Simulation summary

Q: What does GGA-PBEsol give for InBP2 [P3m1] (on the lattice of GaBP2)?
A: The average nearest-neighbor distance is 2.043 Å and the mean distance d_avg of the 4 nearest atoms from the In site is 2.350 Å.

Q: What does PET-OMAD-S (machine-learned potential) give for Rb4BrCl3 [Pm-3m]?
A: The speed of sound (shear waves, polycrystal) is 1.631 km/s and the ΘD (elastic) is 163.2 K.

Task: estimate the GGA-PBE result for cubic Ti3Sb.
Answer: theoretical energy band gap 0.00 eV
Experiment gives Ti3Sb (Pm-3n) a band gap of 0 eV (A15, a metal, no gap).

Q: What does DFT-LDA give for zinc-blende gallium antimonide [F-43m] (at 1 GPa) (remark: doubtful: the gap is so narrow that the bands may be inverted)?
A: The me* is 0.02 mₑ.
In experiments on GaSb (F-43m) at ambient pressure, the electron mass is 0.042 m_e (averaged).

Q: What does GGA-PBEsol give for alpha-tin [Fd-3m] (+2% uniaxial strain along [111])?
A: The D(E) averaged from about 0.2 eV below to about 0.2 eV above EF is 0.080 states/eV per atom, the strain energy is 2.410 meV/atom and the tension-positive uniaxial stress is 1.185 GPa.

Task: estimate the PET-MAD-S 1.6 (machine-learned potential) result for CdZnS2 [R3m].
Answer: V/N 22.4 Å3/atom

Task: estimate the WC result for fcc lithium.
Answer: D(E) averaged from about 0.2 eV below to about 0.2 eV above EF 0.490 states/eV per atom, ⟨vF⟩ 8.024 10⁵ m/s, direction-averaged Drude plasma frequency 6.696 eV and ρ × λ (directional average) 9.318 10⁻¹⁶ Ω m²
Measurements on Li (Im-3m) find a plasma energy of 6.4 eV (Drude fit to optical data).

Task: estimate the PET-MAD-S 1.6 (machine-learned potential) result for antifluorite potassium telluride (+2% biaxial strain in the (001) plane, other dimensions held).
Answer: strain energy 3.564 meV/atom and mean in-plane normal stress in the tension-positive convention 0.612 GPa